Calculated properties

cubic Zr$_{4}$Ni$_{4}$TlPb$_{3}$ [#215]; DFT (PBEsol); total magnetic moment per atom: 0.00 Bohr magnetons per atom
KYRh4O8 [P-1]; a learned potential, on a structure that the potential relaxed and DFT didn't; MLIP-relaxed volume (no DFT relaxation): 13.00 Å^3/atom; E$_{f}$ (MLIP energy and geometry, not DFT-relaxed): -1.530 eV per atom; ΔE$_{MLIP}$ vs. competing phases (MLIP-relaxed, not DFT-relaxed): 46 meV per atom
PtZrS3 [P21/m]; a learned potential, on a structure that the potential relaxed and DFT didn't; MLIP-relaxed volume (no DFT relaxation): 20.21 Å^3/atom; E$_{f}$ (MLIP energy and geometry, not DFT-relaxed): -1.062 eV per atom; ΔE$_{MLIP}$ vs. competing phases (MLIP-relaxed, not DFT-relaxed): 154 meV per atom
Li2AuP [C2/c]; r2SCAN+rVV10; ρ: 5.66 g cm⁻³; energy relative to competing phases: -32 meV per atom; atomisation energy per atom: 3.27 eV per atom
tetragonal intermetallic PrPd4Ag5 [P4/mmm, tetragonal]; DFT (PBEsol); intrinsic resistivity at 300 K: 9.1 micro-ohm cm
cubic ZrCu$_{4}$In [#216]; DFT (r2SCAN); ρ: 8.75 g cm⁻³; atomisation energy per atom: 4.10 eV per atom; electronic DOS g(E$_{F}$): 0.529 per eV per atom
tetragonal LaSb$_{2}$O$_{4}$Cl [#123]; DFT (r2SCAN); ρ: 5.97 g cm⁻³; energy relative to competing phases: 72 meV per atom; atomisation energy per atom: 4.81 eV per atom
orthorhombic Ca$_{3}$Hg [#62]; DFT (r2SCAN); mean atomic volume: 35.3 Å^3/atom
YCu3Zn2 [P6/mmm], element: Y; PET-MAD, harmonic, on a structure that the potential relaxed and DFT didn't; lowest Γ-point optical phonon frequency from a machine-learned potential (negative if imaginary): 44 cm^-1; ω$_{max}$(Γ) (MLIP, no LO-TO splitting): 253 cm^-1; phonon ω$_{min}$ over cell-doubling q (ML potential, < 0 if imaginary): 44 cm^-1; wavenumber of the largest imaginary mode from a machine-learned force field (written as negative, 0 if absent): 0 cm^-1; highest phonon frequency from a machine-learned interatomic potential: 278 cm^-1; first moment of the normalised phonon DOS from a machine-learned potential: 146 cm^-1
hexagonal BaCaPb [#194]; DFT (PBE); total magnetic moment per atom: 0.00 Bohr magnetons per atom
rhombohedral Na$_{5}$Li$_{3}$Nb$_{8}$O$_{24}$ [#148]; DFT (r2SCAN); E$_{f}$: -2.75 eV per atom
Mg3Ti5C2O4 [R3m]; DFT (r2SCAN) (remark: the magnetic order is undecided); total magnetic moment per atom: 0.04 Bohr magnetons per atom
Li2CaSiO4 [I-42m]; at 0 K, r2SCAN; max. clamped EO coefficient r$_{ij}$: 0.68 pm/V; maximum clamped electro-optic figure of merit n³r: 3.3 pm/V; maximum clamped EO figure of merit n³r/ε$_{r}$ (ε$_{r}$ in the field direction): 0.28 pm/V
orthorhombic BiTaO$_{2}$F$_{4}$ [#62]; DFT (r2SCAN); ρ: 7.35 g cm⁻³; atomisation energy per atom: 5.30 eV per atom
triclinic La$_{2}$MgSi$_{3}$O$_{10}$ [#2]; DFT (r2SCAN); electronic contribution to the dielectric constant: 3.43; wavenumber of the lowest optical phonon at the Γ point: 81 cm^-1; maximum zone-center phonon frequency with LO-TO splitting: 1049 cm^-1; mean polar phonon frequency: 172 cm^-1
BeThO3 [Pm-3m]; hybrid DFT (HSE06); theoretical min. direct gap: 4.04 eV; ρ: 10.08 g cm⁻³; energy relative to competing phases: 406 meV per atom
GaRhO3 [R3c]; hybrid DFT (HSE06); theoretical bandgap energy: 3.30 eV
rhombohedral SbI$_{3}$ [#148]; r2SCAN+rVV10; ρ: 5.07 g cm⁻³; energy relative to competing phases: -128 meV per atom; atomisation energy per atom: 2.16 eV per atom; vs measured: density = 4.917 g/cm³ (hexagonal, 290 K), cohesive energy = 1.73 eV per atom (heats of formation)
LuAl2B6 [P6/mmm]; DFT (r2SCAN); mean atomic volume: 9.2 Å^3/atom
orthorhombic BaMg$_{2}$IrH$_{8}$ [#47]; DFT (r2SCAN); mean atomic volume: 11.6 Å^3/atom
SnB2O3F2 [P31m]; DFT (r2SCAN); total magnetic moment per atom: 0.00 Bohr magnetons per atom
rhombohedral LaInO$_{3}$ [#161]; hybrid DFT (HSE06); mean atomic volume: 14.3 Å^3/atom; vs measured: LaInO3 (Pnma): volume = 13.97 Å³/atom (295 K, diffraction)
orthorhombic In$_{3}$ICl$_{2}$ [#63]; r2SCAN+rVV10; mean atomic volume: 32.4 Å^3/atom
rhombohedral PtInAl [#166], wavelength: 633, thickness: 10; DFT (PBEsol); lowest plasma energy ħω_p over all polarisations: 7.46 eV; ω$_{p}$,mid/ω$_{p}$,max (principal values): 1; reflectance at 633 nm: 83 %; plasmonic FOM (−Re ε/Im ε) at 633 nm: 2.67; L* value: 84; CIELAB red–green component: 9